DFT results

Task: estimate the PBEsol result for the N$_{\mathrm{O}}$ defect (site 1 of 2) in NbTaNa$_{2}$O$_{6}$ in R3 (on 1 of 18 sublattice sites) (remark: doubtful: it includes the strain energy of another functional's geometry).
Answer: substitution energy 5.09 eV

Q: What does PBE+D3(BJ) give for BiSb$_{3}$S$_{2}$Te$_{4}$ in Cm?
A: The mean distance from S to its 6 nearest neighbours is 2.922 Å.

Task: estimate the PBEsol result for the (100) surface of Pd$_{2}$CaAs$_{2}$ in I4/mmm (6.4 Å slab) (remark: doubtful).
Answer: work function 4.07 eV

Task: estimate the PET-OMat-S (machine-learned potential) result for a neutral Na vacancy in KNaSbNbO6 in F-43m (40-atom cell, from the pure elements).
Answer: formation energy 3.47 eV

Task: estimate the PBEsol result for the Nb$_{\mathrm{Ta}}$ defect (next to 3 C) in Ta$_{4}$CN in P-3m1 (on 1 of 16 sublattice sites).
Answer: lattice constant a 3.095 Å, lattice constant c 9.711 Å, mean distance from the doped site to its 3 nearest neighbours 2.181 Å and change in volume per atom 0.106 %

Q: What does PBEsol give for the Sb$_{\mathrm{P}}$ (q = 0) defect in InAl$_{3}$PAs$_{2}$Sb in Amm2 (32-atom supercell)?
A: The density of states within about 0.4 eV of the Fermi level is 0.369 states/eV per atom.

Task: estimate the PBE result for the (10-10) surface of Ta$_{3}$ZrHf$_{2}$N$_{6}$ in P-62m (13.7 Å slab).
Answer: work function 4.05 eV

Task: estimate the LDA result for the In$_{\mathrm{Ga}}$ defect (site 3 of 3) in Ga$_{8}$CoY$_{2}$ in P4/mmm (x_In = 12.5%).
Answer: lattice constant a 4.196 Å, lattice constant c 10.87 Å, mean distance from the doped site to its 12 nearest neighbours 2.982 Å and change in volume per atom 3.616 %

Task: estimate the GFN1-xTB (tight binding) result for InGaN2 in Pmn21.
Answer: elastic Debye temperature 343.2 K

Task: estimate the PET-OMat-S (machine-learned potential) result for NiRuSi$_{2}$ in Pmn2$_{1}$.
Answer: volume 13.0 Å³/atom

Q: What does HSE06@PBE give for the (110) surface of chalcopyrite InAgTe$_{2}$ (9.1 Å slab)?
A: The electron affinity is 3.89 eV.

Task: estimate the SevenNet-l3i5+D3(BJ) (machine-learned potential) result for the (100) surface of NbCuCs$_{2}$Se$_{4}$ in Fddd (7.2 Å slab).
Answer: surface energy 0.78 J/m2

Task: estimate the rev-vdW-DF2 result for the (11-20) surface of PbCdSSe in R3m (10.6 Å film) (remark: doubtful: it includes the strain energy of another functional's geometry).
Answer: surface energy 0.40 J/m2

Q: What does PBEsol give for the (100) surface of AuCoTi$_{2}$Ge$_{2}$ in Pmn2$_{1}$ (5.7 Å slab)?
A: The mean distance to the nearest neighbour is 2.444 Å, the distance between the film's outermost nuclei is 5.229 Å and the shortest distance between two atoms is 2.283 Å.

Task: estimate the r²SCAN result for Nb$_{4}$VTaN$_{6}$ in P-62m.
Answer: volume 10.5 Å³/atom

Task: estimate the PBEsol result for the Cu$_{\mathrm{Zn}}$ defect in a sheet of Zn$_{2}$MnMgCl$_{8}$ (on 1 of 6 sublattice sites) (remark: doubtful: the moment doesn't fit the electron count, so bands are partly filled on this k-mesh).
Answer: calculated widest gap near the Fermi level 2.036 eV and calculated gap between filled and empty levels 0.000 eV

Task: estimate the r²SCAN result for the O$_{\mathrm{N}}$ defect in rock-salt ZrN in Fm-3m (on 1 of 16 sublattice sites).
Answer: lattice constant a 4.589 Å, mean distance from the doped site to its 6 nearest neighbours 2.389 Å and change in volume per atom 0.170 %

Q: What does optB86b-vdW give for CuPdGe$_{4}$ in R-3m?
A: The calculated band gap is 0.00 eV.

Task: estimate the PBE0@PBE result for the (110) surface of NaCl-type SrTe (11.9 Å slab).
Answer: electron affinity 2.00 eV
Experimentally, SrTe (Fm-3m) has an electron affinity of 2.4 eV (temperature dependence of conductivity and thermionic emission).

Task: estimate the LAK result for the Vac$_{\mathrm{Mo}}$ (q = 0) defect (site 1 of 2) in MoP in P6$_{3}$/mmc (32-atom supercell).
Answer: density of states within about 0.4 eV of the Fermi level 0.382 states/eV per atom

Task: estimate the HSEsol result for the (11-20) surface of VInC$_{2}$ in R3m (10.2 Å slab).
Answer: electron affinity 3.57 eV

Task: estimate the rSCAN result for the (10-10) surface of hexagonal-diamond Ge (slab thickness 6.9 Å, H-passivated).
Answer: calculated band gap 1.17 eV

Q: What does MACE-MPA-0 (machine-learned potential) give for the (11-20) surface of In2AsP in P3m1 (8.4 Å film)?
A: The surface energy is 0.45 J/m2.

Task: estimate the PBEsol result for the Al$_{\mathrm{Sb}}$ (q = 0) defect in Al$_{3}$As$_{2}$Sb in P3m1 (24-atom supercell).
Answer: calculated gap between filled and empty levels 0.000 eV

Q: What does AM05 give for the (010) surface of AlCuNi in Cm (6.8 Å slab)?
A: The density of states within about 0.2 eV of the Fermi level is 0.687 states/eV per atom.

Task: estimate the LDA result for the Se$_{\mathrm{i}}$ (q = 0) defect in Sn$_{2}$HfSe$_{6}$ in C2/m (27-atom cell, μ$_{i}$ = μ$_{i}$(pure element)) (remark: doubtful: it includes the strain energy of another functional's geometry).
Answer: formation energy 0.81 eV

Q: What does PET-MAD-S 1.6 (machine-learned potential) give for a neutral Sb vacancy in ScGe2SbTe5 in P3m1 (36-atom cell, from the pure elements) (remark: doubtful: it includes the strain energy of another functional's geometry)?
A: The formation energy is 0.66 eV.

Q: What does PBEsol give for the (001) surface of Ru2Si in Pnma (11.1 Å film)?
A: The density of states within about 0.2 eV of the Fermi level is 0.837 states/eV per atom.

Q: What does r²SCAN give for In$_{4}$Ag$_{6}$AuNi in Cm?
A: The density of states within about 0.4 eV of the Fermi level is 0.337 states/eV per atom and the energy of mixing from NiAg3In2 and AuAg3In2 in the Pm structure is -0.318 meV/atom.

Task: estimate the optB88-vdW result for the (0001) surface of ReRu3 in P63/mmc (8.6 Å film).
Answer: density of states within about 0.2 eV of the Fermi level 1.188 states/eV per atom

Task: estimate the PBE+D3(BJ) result for WTaSe$_{4}$ in P-6m2 (biaxially strained by +0.5% in the (0001) plane).
Answer: lattice constant a 3.380 Å and lattice constant c 12.51 Å

Task: estimate the PET-MAD-S 1.6 (machine-learned potential) result for the (100) surface of Zn$_{5}$Se$_{3}$Te$_{2}$ in Imm2 (4.1 Å slab).
Answer: surface energy 0.32 J/m2